Q: What does DFT (PBEsol) give for Sn₃Rh₄Nb₄Sb [P4̄3m] (-1% biaxial strain parallel to (111))?
A: The V/N is 19.0 Å^3/atom.

Q: What does rVV10 give for iron(II) sulfide [P4/nmm] (+1% uniaxial strain parallel to [100])?
A: The V/N is 16.4 Å^3/atom.
As measured, unstrained FeS (P4/nmm) has a volume of 16.98 Å³/atom (diffraction).

Q: What does DFT (PBEsol) give for BaMg2N2 [P-3m1] (at 9 GPa)?
A: The V/N is 14.3 Å^3/atom.

Q: What does B1WC give for Mg2HgSn [Fm-3m]?
A: The V/N is 21.7 Å^3/atom.

Task: estimate the PET-OMat-S (machine-learned potential) result for ScInSe2 [P63/mmc] (-1% biaxial strain in the (0001) plane).
Answer: V/N 25.4 Å^3/atom

Task: estimate the r2SCAN+rVV10 result for InSbGeTe₄ [R3m] (-2% biaxial strain parallel to (0001)).
Answer: V/N 29.7 Å^3/atom

Task: estimate the r2SCAN+SOC result for NbMo4Pt2Al [P-4m2].
Answer: V/N 15.7 Å^3/atom

Q: What does r2SCAN meta-GGA give for SnPb₂STe₂ [P3m1] (+1.6% biaxial strain parallel to (0001))?
A: The V/N is 31.8 Å^3/atom.

Q: What does r2SCAN meta-GGA give for SrPbTi2SnO8 [Cm]?
A: The V/N is 14.1 Å^3/atom.

Task: estimate the r2SCAN meta-GGA result for Ti4Ni3 [P6/mmm].
Answer: V/N 13.6 Å^3/atom

Q: What does optB86b-vdW give for Zr₂Ta [I4/mmm]?
A: The V/N is 21.1 Å^3/atom.

Q: What does DFT (PBEsol) give for half-Heusler PdYSb?
A: The V/N is 23.0 Å^3/atom.